| Compound | Space group | System | measured | Method | Remark | Result |
|---|---|---|---|---|---|---|
| GeSi₂O₆ | C222 | -1% biaxial strain in the (001) plane | - | HSE06@PBE | - | computed minimum vertical band gap 6.745 eV |
| rock-salt AgCl | Fm3̄m | - | shear modulus 8.1 GPa (rocksalt), Young's modulus 20 GPa, C11 60.1 GPa (NaCl type, single crystal, 298 K), C12 36 GPa (NaCl structure), C44 6.892 GPa (single crystal, 20 K, ultrasonic) | GFN1-xTB (tight binding) | - | isotropic shear modulus μ (Hill approximation) 8.88 GPa; Young's modulus E in the Hill approximation 25.44 GPa; elastic tensor component C11 105.2 GPa; elastic tensor component C12 42.25 GPa; elastic tensor component C44 2.36 GPa |
| InBr | Cmcm | +2% uniaxial strain along [100], other dimensions held | - | rev-vdW-DF2 | - | energy difference ΔE with respect to the unstrained lattice 0.902 meV per atom; uniaxial normal stress (compression negative) 0.522 GPa |
| ordered Ba₀.₅Sr₀.₅TiO₃ | P4/mmm | - | - | GGA-PBE | doubtful | hole conductivity effective mass (directional harmonic mean) 1.169 m_e |
| Fe₂Ni | P3̄m1 | -2.4% biaxial strain in the (0001) plane | - | CHGNet 0.3.0 (machine-learned potential) | - | volume per atom 11 Å^3/atom |
| LuPtBi | P-43m | - | - | r²SCAN | doubtful | average DOS within approximately ±0.4 eV of the Fermi level 0.543 states/eV per atom |
| ZrReSe4 | P-6m2 | - | - | PBE+D3(BJ) | - | volume per atom 22 Å^3/atom |
| B3 AlP | - | - | smallest direct gap 3.62 eV (zincblende, 298 K) | MS2 | - | computed minimum vertical band gap 4.071 eV |
| Ta₂Nb₂CN₃ | P4/mmm | at 4 GPa | - | r²SCAN | - | relative volume change -1.162 % |
| V2MoS6 | P42/mnm | at 10 GPa | - | r²SCAN | - | length of lattice vector a 5.608 angstrom; c 9.456 angstrom; theoretical density 4.358 g cm⁻³; mean NN distance 2.237 angstrom; shortest bond length from Mo to its first coordination sphere 2.329 angstrom; distance from molybdenum to the furthest atom in its first coordination sphere 2.423 angstrom |
| TaNb₂C₃ | P6̄m2 | +2.4% biaxial strain in the (0001) plane, other dimensions held | - | GGA-PBEsol | - | average DOS within approximately ±0.4 eV of the Fermi level 0.443 states/eV per atom; energy difference ΔE with respect to the unstrained lattice 26.64 meV per atom; average in-plane stress (tensile positive) 12.92 GPa |
| CdSnSi₂O₇ | C2 | - | - | SevenNet-0 (machine-learned potential) | - | wavenumber of the lowest-lying optical phonon at the Brillouin zone centre (negative if imaginary) 42.33 cm⁻¹ |
| Fe₄Pd | R3̄m | - | - | MACE-MPA-0 (machine-learned potential) | - | elastic tensor component C44 56.60 GPa; polycrystalline Poisson's ratio ν (Hill average) 0.327; aggregate compressional wave velocity V_P 5.347 km s⁻¹; shear sound speed (polycrystalline) 2.711 km s⁻¹; Debye temperature from elastic constants 387.3 K |
| Pb3Sn3STe5 | Pmmm | - | - | GGA-PBE | - | isotropic shear modulus μ (Hill approximation) 24.39 GPa; Young's modulus E in the Hill approximation 61.11 GPa; polycrystalline Poisson's ratio ν (Hill average) 0.253; aggregate compressional wave velocity V_P 3.262 km s⁻¹; shear sound speed (polycrystalline) 1.876 km s⁻¹; Debye temperature from elastic constants 193.6 K |
| Ni₂HfMnO₆ | R3 | - | - | RPBE | not the ground state; doubtful | volume per atom 11 Å^3/atom |
| La₃NbO₇ | Cmcm | - | - | HSE | - | computed minimum vertical band gap 4.391 eV |
| Ag₂Se | Pn3̄m | - | Ag2Se (P212121): volume 19.80 Å³/atom (diffraction) | SevenNet-0 (machine-learned potential) | - | volume per atom 31 Å^3/atom |
| nevskite (BiSe) | P3̄m1 | - | formation enthalpy -44 kJ/mol (298.15 K, solution calorimetry) | MACE-MPA-0 (machine-learned potential) | doubtful: it includes the strain energy of another functional's geometry | E_form -0.3 eV per atom |
| Ni₇Pd | Fm3̄m | - | - | MACE-MPA-0 (machine-learned potential) | without LO-TO splitting | top zone-centre optical mode 286 cm⁻¹ |
| Ge₂SiN₄ | R3m | +1.5% biaxial strain in the (11-20) plane | - | PET-OMAD-S (machine-learned potential) | - | volume per atom 10 Å^3/atom |
| Sn₃STe₂ | P3m1 | P3m1 order with 17% unlike pairs | - | r²SCAN | doubtful: it includes the strain energy of another functional's geometry | energy per atom referenced to the P3̄m1-ordered phase with 33% unlike pairs 0.398 meV per atom |
| tetragonal BaTiO3 | P4mm | +1.6% biaxial strain in the (110) plane | unstrained BaTiO3 (tetragonal, P4mm): band gap 3.2 eV | r²SCAN | - | computed bandgap energy 2.2 eV |
| K₁₄Ni₂O₉ | P1 | - | - | PBE+U | - | E_form -1.2 eV per atom |
| Fe3CoB2 | Fmm2 | - | - | PET-OMat-S (machine-learned potential) | - | isotropic shear modulus μ (Hill approximation) 123.8 GPa; Young's modulus E in the Hill approximation 316.2 GPa; polycrystalline Poisson's ratio ν (Hill average) 0.278; aggregate compressional wave velocity V_P 7.240 km s⁻¹; shear sound speed (polycrystalline) 4.016 km s⁻¹; Debye temperature from elastic constants 641.5 K |
| PbBi₆S₁₀ | R3̄m | - | - | PET-OMat-S+D3(BJ) (machine-learned potential) | - | wavenumber of the lowest-lying optical phonon at the Brillouin zone centre (negative if imaginary) 14.38 cm⁻¹ |
| cinnabar HgTe | - | at 1 GPa | HgTe (F-43m) at ambient pressure: volume 34.01 Å³/atom (diffraction) | PW91 | - | volume per atom 29 Å^3/atom |
| CoNi2Al2 | Imm2 | - | - | GGA-PBE | - | computed bandgap energy 0.0 eV |
| PdRuSi | P6̄2m | - | - | PET-OMat-S (machine-learned potential) | - | isotropic shear modulus μ (Hill approximation) 52.77 GPa; Young's modulus E in the Hill approximation 145.5 GPa; elastic tensor component C11 258.0 GPa; elastic tensor component C12 196.5 GPa; elastic tensor component C13 173.8 GPa; elastic tensor component C33 219.3 GPa |
| Ag₁₂Sn₃Sb | Pmm2 | - | - | revTPSS | doubtful: it includes the strain energy of another functional's geometry | E_form -0.1 eV per atom |
| AlGaP2 | P4/mmm | - | - | SevenNet-l3i5 (machine-learned potential) | - | bulk modulus 93 GPa |
| ordered Ga₀.₅Al₀.₅P₀.₅As₀.₅ | Pmm2 | - | - | HSE03 | - | computed minimum vertical band gap 1.965 eV |
| C15 ScAl2 | Fd-3m | - | density 3.017 g/cm³ (X-ray density), a = 7.58 Å (powder XRD) | GGA-PBE | - | theoretical density 3.009 g cm⁻³; mean NN distance 2.837 angstrom; length of lattice vector a 7.587 angstrom; ⟨d⟩ from the Al site to its 6 NNs 2.682 angstrom |